With LDA, we obtain for CaGaGeH (P3m1) (remark: without LO-TO splitting) a top zone-centre optical mode of 1227 1/cm.

With EAM (force field), we obtain for Al4Cu (R-3m, no. 166) (remark: without LO-TO splitting) a top zone-centre optical mode of 292 1/cm.

With rigid-ion Morse (force field), we obtain for SnSiO4 (Ima2) (remark: without LO-TO splitting) a top zone-centre optical mode of 999 1/cm.

With GFN1-xTB (tight binding), we obtain for SnPb3SeTe3 (P4/mmm, no. 123) (remark: without LO-TO splitting) a top zone-centre optical mode of 174 1/cm.

With SevenNet-0 (machine-learned potential), we obtain for Tl2SeBr6 (Fm-3m, no. 225) (remark: without LO-TO splitting) a top zone-centre optical mode of 192 1/cm.

Calculations on GaInN2 (P-4m2, no. 115) with revPBE+D3(BJ) (remark: without LO-TO splitting) yield a top zone-centre optical mode of 611 1/cm.

With r2SCAN+D4, we obtain for wurtzite MgO (P63mc) (+5.4% shear strain between [1-100] and [0001]) (remark: without LO-TO splitting) a top zone-centre optical mode of 546 1/cm. Experimentally, unstrained MgO (rocksalt, Fm-3m) has a highest zone-centre phonon of 396 cm⁻¹ (single crystal, 300 K, infrared spectroscopic ellipsometry).

With MACE-MPA-0+D3(BJ) (machine-learned potential), we obtain for CuAsPCl (P3m1) (on the lattice of CuSbPCl) (remark: without LO-TO splitting) a top zone-centre optical mode of 236 1/cm.

Calculations on InGa2P2As (Imm2, no. 44) with PET-OMat-S (machine-learned potential) (remark: without LO-TO splitting) yield a top zone-centre optical mode of 348 1/cm.

With PBEsol, we obtain for Ru2LaKO6 (Amm2, no. 38) (+2.4% equibiaxial strain in (001)) (remark: without LO-TO splitting) a top zone-centre optical mode of 704 1/cm.

With PET-MAD-S 1.6 (machine-learned potential), we obtain for ZrGa (P-6m2, no. 187) (in the unit cell of HfZr) (remark: without LO-TO splitting) a top zone-centre optical mode of 150 1/cm.

Calculations on LiCoOSe (R3m) (at 6 GPa) with PBEsol (remark: without LO-TO splitting) yield a top zone-centre optical mode of 435 1/cm.

With PET-OMAD-S (machine-learned potential), we obtain for GeSi3C4 (P3m1, no. 156) (in the unit cell of PbSi3C4) (remark: without LO-TO splitting) a top zone-centre optical mode of 756 1/cm.

With MACE-MPA-0+D3(BJ) (machine-learned potential), we obtain for Na2Ba6BiAsO12 (R-3) (remark: without LO-TO splitting) a top zone-centre optical mode of 572 1/cm.

Calculations on Al2NP (R3m, no. 160) (under uniaxial strain of +1% in the [1-100] direction) with PBEsol (remark: without LO-TO splitting) yield a top zone-centre optical mode of 640 1/cm.

With LDA, we obtain for GaAl2Sb3 (P3m1) (remark: without LO-TO splitting) a top zone-centre optical mode of 331 1/cm.

Calculations on Ga2In2SSe3 (P3m1, no. 156) (+3% equibiaxial strain in (0001)) with PBE+D3(BJ) (remark: without LO-TO splitting) yield a top zone-centre optical mode of 268 1/cm.

With PET-MAD-S 1.6 (machine-learned potential), we obtain for MgCaNCl (I-4m2, no. 119) (remark: without LO-TO splitting) a top zone-centre optical mode of 605 1/cm.

With MACE-MPA-0 (machine-learned potential), we obtain for Mg6ZnS7 (I-4m2) (remark: without LO-TO splitting) a top zone-centre optical mode of 399 1/cm.

With MACE-MPA-0 (machine-learned potential), we obtain for La3ScO6 (P3m1) (remark: without LO-TO splitting) a top zone-centre optical mode of 606 1/cm.

With SevenNet-l3i5+D3(BJ) (machine-learned potential), we obtain for ZrHfMg2O6 (P4/mmm, no. 123) (remark: without LO-TO splitting) a top zone-centre optical mode of 849 1/cm.

Calculations on AlGaP2 (P-4m2, no. 115) with PBE (remark: without LO-TO splitting) yield a top zone-centre optical mode of 423 1/cm.

Calculations on hexagonal LaCl3 (P63/m) with PBEsol (remark: without LO-TO splitting) yield a top zone-centre optical mode of 252 1/cm. Measurements on LaCl3 (P63/m) find a highest zone-centre phonon of 217 cm⁻¹ (Raman scattering).

With PBEsol, we obtain for ZnCd4Te5 (R3m, no. 160) (remark: without LO-TO splitting) a top zone-centre optical mode of 213 1/cm.

With r2SCAN, we obtain for RhLaSi3 (I4mm, no. 107) (remark: without LO-TO splitting) a top zone-centre optical mode of 361 1/cm.

With PBEsol, we obtain for Au2In (I4/mmm) (on the lattice of Au2Al) (remark: without LO-TO splitting) a top zone-centre optical mode of 174 1/cm.

With PET-OMat-S (machine-learned potential), we obtain for CsCl-type LiAu (remark: without LO-TO splitting) a top zone-centre optical mode of 321 1/cm.

Calculations on CuPt-ordered GaInP2 (R3m, no. 160) with revPBE+D3(BJ) (remark: without LO-TO splitting) yield a top zone-centre optical mode of 363 1/cm. As measured, GaInP2 (alloy, F-43m) has a highest zone-centre phonon of 372 cm⁻¹ (infrared transmission).

Calculations on Ni2ThGe2 (I4/mmm, no. 139) with SevenNet-l3i5 (machine-learned potential) (remark: without LO-TO splitting) yield a top zone-centre optical mode of 229 1/cm.

Calculations on zinc-blende AlP (F-43m) (+1.6% biaxial strain in the (001) plane) with GFN1-xTB (tight binding) (remark: without LO-TO splitting) yield a top zone-centre optical mode of 359 1/cm. Measurements on unstrained AlP (F-43m) find a zone-centre TO phonon of 54.6 meV (300 K).

With PBEsol, we obtain for NiAs-type titanium arsenide (remark: without LO-TO splitting) a top zone-centre optical mode of 283 1/cm.

With vdW-DF2, we obtain for lithium arsenide (P63/mmc, no. 194) (remark: without LO-TO splitting) a top zone-centre optical mode of 455 1/cm.